rutile ferrous fluoride was studied in revPBE+D3 (remark: D3 may have made this false), where its C33 equals 149 GPa, its C44 equals 32.0 GPa and its C66 equals 72.0 GPa. As measured, it has a C33 of 184 GPa (1.5 K). Within rVV10, MnWO4 [P2/c] is found to have a C33 of 260 GPa, a C44 of 65.2 GPa and a C66 of 40.6 GPa. wurtzite zinc sulphide was studied in B3LYP, where its C33 equals 136 GPa, its C44 equals 29.6 GPa and its C66 equals 34.0 GPa. Experiment gives ZnS (P63mc) a C33 of 140.8 GPa, a C44 of 28.6 GPa and a C66 of 32.4 GPa. Within r2SCAN+D3, Cd2SiO4 (cadmium orthosilicate) [Fddd, No. 70] is found to have a C33 of 296 GPa, a C44 of 23.9 GPa and a C66 of 43.3 GPa. Within PBE, GdAl2 [Fd-3m] is found to have a C33 of 162 GPa, a C44 of 58.0 GPa and a C66 of 58.0 GPa. Measurements on it find a C44 of 64.61 GPa (4 K, measured elastic constants). paraelectric CDP was studied in HSEsol, where its C33 equals 34.4 GPa, its C44 equals 11.0 GPa and its C66 equals 6.8 GPa. NbSe3 (niobium triselenide) [P21/m, No. 11] was studied in OFR2, where its C33 equals 90.1 GPa, its C44 equals 32.5 GPa and its C66 equals 13.6 GPa. Within optB86b-vdW, CuSiO3·H2O [R-3] is found to have a C33 of 159 GPa, a C44 of 38.6 GPa and a C66 of 38.8 GPa. rutile stannic oxide [P42/mnm, No. 136] was studied in RPBE, where its C33 equals 358 GPa, its C44 equals 80.6 GPa and its C66 equals 167 GPa. Measurements on it find a C33 of 449.6 GPa (single crystal), a C44 of 103.1 GPa (cassiterite (rutile structure), 298 K) and a C66 of 207.4 GPa (single crystal). Within LAK, zinc-blende gallium(III) arsenide is found to have a C33 of 114 GPa, a C44 of 62.7 GPa and a C66 of 62.7 GPa. In experiments on it, the C44 is 59.4 GPa (zincblende, single crystal, pure). Within HSEsol, KI (potassium iodide) [Fm-3m, No. 225] is found to have a C33 of 29.6 GPa, a C44 of 3.7 GPa and a C66 of 3.7 GPa. Experiment gives KI (Fm-3m) a C44 of 3.7 GPa (295 K). Within PBE0, orthorhombic zinc monoantimonide is found to have a C33 of 98.6 GPa, a C44 of 23.3 GPa and a C66 of 37.6 GPa. Be [P63/mmc] was studied in LAK, where its C33 equals 404 GPa, its C44 equals 181 GPa and its C66 equals 154 GPa. In the lab, it shows a C33 of 336.4 GPa (hcp, single crystal, 298 K), a C44 of 162.5 GPa (single crystal, 298 K, adiabatic) and a C66 of 132.8 GPa (hcp, 300 K). Within vdW-DF3-opt2, δ-aluminium oxyhydroxide [Pmn21, No. 31] is found to have a C33 of 354 GPa, a C44 of 172 GPa and a C66 of 128 GPa. Within PBEsol, sphene (calcium titanium silicate) [C2/c, No. 15] is found to have a C33 of 242 GPa, a C44 of 51.9 GPa and a C66 of 66.7 GPa. chalcopyrite zinc tin phosphide was studied in optB86b-vdW, where its C33 equals 104 GPa, its C44 equals 51.4 GPa and its C66 equals 51.2 GPa. cadmium silicon phosphide chalcopyrite was studied in vdW-DF-cx, where its C33 equals 105 GPa, its C44 equals 52.8 GPa and its C66 equals 50.2 GPa. zinc-blende boron phosphide was studied in LDA, where its C33 equals 358 GPa, its C44 equals 194 GPa and its C66 equals 194 GPa. As measured, it has a C44 of 160 GPa (zincblende, 298 K, Brillouin scattering). NaCl-type sodium bromide was studied in SCAN, where its C33 equals 49.1 GPa, its C44 equals 12.2 GPa and its C66 equals 12.2 GPa. In experiments on it, the C44 is 9.98 GPa (cubic, single crystal, 300 K). YBCO (Ba2YCu3O7) was studied in r2SCAN+D3, where its C33 equals 177 GPa, its C44 equals 60.2 GPa and its C66 equals 99.8 GPa. wolframite InTaO4 [P2/c] was studied in r2SCAN+D4, where its C33 equals 316 GPa, its C44 equals 79.8 GPa and its C66 equals 77.2 GPa. Within rVV10, Be4Si2O7(OH)2 [Cmc21] is found to have a C33 of 228 GPa, a C44 of 90.0 GPa and a C66 of 59.9 GPa. δ′-LiAl3 [Pm-3m, No. 221] was studied in revPBE, where its C33 equals 127 GPa, its C44 equals 37.9 GPa and its C66 equals 37.9 GPa. hexagonal holmium manganite [P63cm, No. 185] was studied in r2SCAN+D3, where its C33 equals 352 GPa, its C44 equals 104 GPa and its C66 equals 59.1 GPa. rock-salt tantalum monocarbide [Fm-3m, No. 225] was studied in revPBE, where its C33 equals 704 GPa, its C44 equals 175 GPa and its C66 equals 175 GPa. In the lab, it shows a C44 of 153 GPa (B1, single crystal, ultrasonics). Within r2SCAN+D3, Ta4AlC3 (tantalum aluminum carbide) [P63/mmc, No. 194] is found to have a C33 of 403 GPa, a C44 of 191 GPa and a C66 of 154 GPa. Cs2CuCl4 (cesium tetrachlorocuprate(II)) [Pnma, No. 62] was studied in LDA, where its C33 equals 33.4 GPa, its C44 equals 2.0 GPa and its C66 equals 3.8 GPa. Within BEEF-vdW, ZnWO4 [P2/c] is found to have a C33 of 257 GPa, a C44 of 48.2 GPa and a C66 of 9.8 GPa. V2GeC MAX phase was studied in BLYP, where its C33 equals 237 GPa, its C44 equals 114 GPa and its C66 equals 74.5 GPa. Within r2SCANh, eta-TiNi3 [P63/mmc] is found to have a C33 of 412 GPa, a C44 of 95.9 GPa and a C66 of 117 GPa. Within vdW-DF2, B2 cobalt aluminide is found to have a C33 of 267 GPa, a C44 of 120 GPa and a C66 of 120 GPa. Within SCAN, Be2C (beryllium carbide) [Fm-3m, No. 225] is found to have a C33 of 612 GPa, a C44 of 217 GPa and a C66 of 217 GPa.